Compound; Symmetry; System; expt.; Theory; Remark; Result
monoclinic ZnMg3Se3Te; Pm; -; -; HISS; -; theoretical VBM–CBM gap 3.3 eV
trigonal RhCoNaF6; P312; -; -; PBEsol; -; V/N 13 Å^3/atom
Sn7C2Si5; R3m; -; -; PET-OMAD-S (machine-learned potential); -; ΔE_f 0.4 eV atom⁻¹
tetragonal MoZr4C4; I4/m; -; -; PBEsol; -; "C33 434.8 GPa; C44 114.5 GPa; ν_H 0.223; longitudinal sound speed in the polycrystalline material 7.578 km s⁻¹; isotropic aggregate V_S 4.527 km s⁻¹; Debye temperature from elastic constants 628.9 K"
orthorhombic HgZn3Se4; Pmm2; Pm site ordering; -; r2SCAN; -; V/N 24 Å^3/atom
Fe2Pd3Au; P4/mmm; no spin; -; PBEsol; -; "length of lattice vector a 2.681 angstrom; c lattice constant 11.25 angstrom; calculated density 12.89 g/cm^3; mean distance to the closest neighbouring atom 2.576 angstrom"
orthorhombic InCo3Mn2; Cmmm; -; -; PET-OMat-S (machine-learned potential); -; V/N 13 Å^3/atom
trigonal ZrTe2; P-3m1; -; -; PET-OMAD-S (machine-learned potential); -; V/N 29 Å^3/atom
hexagonal TiZnO3; -; (0001) in-plane biaxial strain of +1%; -; rigid-ion Morse (force field); -; V/N 11 Å^3/atom
triclinic C4Br4S3; P-1; at 2 gigapascals; -; HSE06+D3; -; V/N 21 Å^3/atom
Co3IrNi2; P2/m; -; -; PET-OMat-S (machine-learned potential); -; "Voigt–Reuss–Hill shear modulus 103.9 GPa; VRH Young's modulus 262.1 GPa; ν_H 0.262; longitudinal sound speed in the polycrystalline material 5.263 km s⁻¹; isotropic aggregate V_S 2.990 km s⁻¹; Debye temperature from elastic constants 437.3 K"
monoclinic HgCu2GeSTe3; Cm; -; -; PBEsol; -; DOS within ~0.2 eV of E_F 0.070 states/eV per atom
tetragonal Ga5Cu3Ru; I-4m2; -; -; r2SCAN; -; V/N 16 Å^3/atom
Cu2B2SSe3; C2; C2 order with 42% unlike pairs; -; HSE06; -; "calculated density 5.345 g/cm^3; mean distance to the closest neighbouring atom 2.094 angstrom; length of lattice vector a 7.431 angstrom; b 9.401 angstrom; c lattice constant 7.431 angstrom; cell angle beta (conventional cell) 91.10 °"
Mn3Cu2Mg3; Immm; -; -; PBEsol; -; magnetization M 1.3 μ_B/atom
tetragonal CoIr2W; I4/mmm; -; -; SCAN; doubtful: it includes the strain energy of another functional's geometry; ΔE_f -0.3 eV atom⁻¹
tetragonal Ba5As2OSe; P4/mmm; -; -; r2SCAN; -; ΔE_f -1.9 eV atom⁻¹
α-Fe2O3; R-3c; at 5 gigapascals; Fe2O3 (α (hematite), R-3c) at ambient pressure: saturation moment per atom = 0.002 μB (in a saturating field, along perpendicular to [111], weak ferromagnetic moment of canted antiferromagnet); r2SCAN; doubtful: the run may have ended in a false, metastable or unconverged electronic or spin state; magnetization M 0.4 μ_B/atom
rhombohedral NiF3; R-3; -; -; HSE12; -; magnetization M 0.2 μ_B/atom
rhombohedral Ga2Al2Ca2Ba; R-3m; -; -; PET-OMat-S (machine-learned potential); -; "C44 25.18 GPa; ν_H 0.182; longitudinal sound speed in the polycrystalline material 4.370 km s⁻¹; isotropic aggregate V_S 2.725 km s⁻¹; Debye temperature from elastic constants 295.2 K"
θ-CuAl2; I4/mcm; -; formation enthalpy = -9.75 kcal/mol (298 K); r²SCAN-L; -; ΔE_f -0.1 eV atom⁻¹
trigonal SnAl2Rh2; P-3m1; at the lattice parameters of Rh2In2Sn; -; HSE06; -; theoretical VBM–CBM gap 0.0 eV
tetragonal FeCuS2; P-4m2; -; "a = 3.727, c = 5.194 Å (diffraction); FeCuS2 (tetragonal, I-42d): density = 4.2 g/cm³ (298 K)"; r2SCAN; doubtful; "calculated density 4.681 g/cm^3; mean distance to the closest neighbouring atom 2.167 angstrom; length of lattice vector a 3.616 angstrom; c lattice constant 4.978 angstrom; mean bond length between the Fe site and its 4 nearest neighbours 2.137 angstrom"
MnFe3N4; P-43m; -; -; PET-OMat-S (machine-learned potential); -; V/N 9 Å^3/atom